First-principles data

We ran r²SCAN on CaCu5 in P6/mmm and found that its calculated band gap is 0.0 eV.
We ran r2SCAN+rVV10 on TlNbTeO5 in Cc and found that its calculated band gap is 3.6 eV.
When claudetite (arsenic trioxide) is calculated with HSE06+D3, the calculated band gap is 5.0 eV. When As2O3 (P21/c) is measured, the band gap is 4.0 eV (monoclinic).
We ran r²SCAN on KNO in C2/m and found that its calculated band gap is 2.8 eV.
When Cd7Te6I2 in P-4m2 is calculated with HSE, the calculated band gap is 1.8 eV.
When NaSnAs in P6_3mc is calculated with G0W0 with spin-orbit coupling, the calculated band gap is 1.2 eV. Measurements on NaSnAs (P63mc) find a band gap of 0.65 eV (powder, diffuse reflectance).
When Rb2MgSnCl6 in P2_1 is calculated with HSE, the calculated band gap is 3.1 eV.
When HgZn3O4 in I-4m2 is calculated with DD-r2SCANH with spin-orbit coupling, the calculated band gap is 2.9 eV.
When In3AsTe2Br2 in P3m1 is calculated with HSE, the calculated band gap is 1.3 eV.
When Ba8HfSn7O24 in I4/mmm (start: r²SCAN) is calculated with GW (G0W0 from r2SCAN), the calculated band gap is 3.7 eV.
When TlSbP2Se6 in P21 is calculated with HSE, the calculated band gap is 2.1 eV. Experimentally, it has a band gap of 1.68 eV (powder, diffuse reflectance).
When spinel ZnSc2S4 (start: r²SCAN) is calculated with GW (G0W0 from r2SCAN), the calculated band gap is 2.1 eV. In experiments on it, the band gap is 2.07 eV (powder, diffuse reflectance).
We ran HSE on CsCl-type CsI in Pm-3m and found that its calculated band gap is 5.0 eV. When CsI (Pm-3m) is measured, the band gap is 6.4 eV.
When NaCaIrH6 in F-43m is calculated with DD-r2SCANH with spin-orbit coupling, the calculated band gap is 5.7 eV.
We ran HSE on Rb2Hg3Sn2F12 in C2/m and found that its calculated band gap is 3.3 eV.
When GeAsP in Cmc2_1 is calculated with r2SCAN+rVV10, the calculated band gap is 1.7 eV.
We ran r²SCAN on Pt2Au3Al10 in Immm and found that its calculated band gap is 0.0 eV.
When CsNaBe2Cl6 in P1 is calculated with r2SCAN+rVV10, the calculated band gap is 6.1 eV.
We ran r²SCAN on HfAu4 in I4/m and found that its calculated band gap is 0.0 eV.
When NO2Br in Pmmn is calculated with HSE, the calculated band gap is 3.5 eV.
We ran HSE06+D3 on KLuZnS3 in Cmcm and found that its calculated band gap is 3.6 eV.
When Li2HgAl in P4/mmm is calculated with GGA-PBEsol, the calculated band gap is 0.0 eV.
When β-thallium tellurite is calculated with DD-RSH-CAM with spin-orbit coupling, the calculated band gap is 3.4 eV.
When BeSn(BO3)F in P3 is calculated with HSE, the calculated band gap is 4.6 eV.